Compound	Space group	System	Functional	Remark	Result	experiment
SrMgAl$_{2}$Ge$_{2}$	P$\bar{3}$m1	-	HSE06	doubtful: it includes the strain energy of another functional's geometry	enthalpy of formation -0.3 eV per atom	-
beta-Zn$_{2}$P$_{2}$O$_{7}$	C2/m	-	HSE06	-	atomic volume 11 Å³ per atom	Zn2P2O7 (C2/c): volume = 10.96 Å³/atom (diffraction)
TiRu$_{3}$	P6$_{3}$/mmc	in the MoRu$_{3}$ lattice	r²SCAN	doubtful	density of states within about 0.2 eV of the Fermi energy 1.210 states/eV per atom	-
Ni4Au	R-3m	at 8 GPa	MS1	doubtful: the cells may be in different spin or electronic states, so their differences needn't come from the stated change	net magnetization 0.6 Bohr magnetons per atom	-
GaSbO$_{4}$	C2/m	-	SevenNet-l3i5 (machine-learned potential)	-	enthalpy of formation -1.5 eV per atom	-
V$_{9}$Ti$_{2}$Re	Cmmm	ε$_{biax}$ = +1% in the (010) plane	GGA-PBEsol	-	atomic volume 14 Å³ per atom	-
NiAgCu$_{3}$	Imm2	ε$_{biax}$ = +3% in the (001) plane	r²SCAN	-	largest Ag–ligand distance in the first coordination shell 2.785 Å	-
ScZr$_{2}$N	Cmmm	-	LDA	-	atomic volume 17 Å³ per atom	-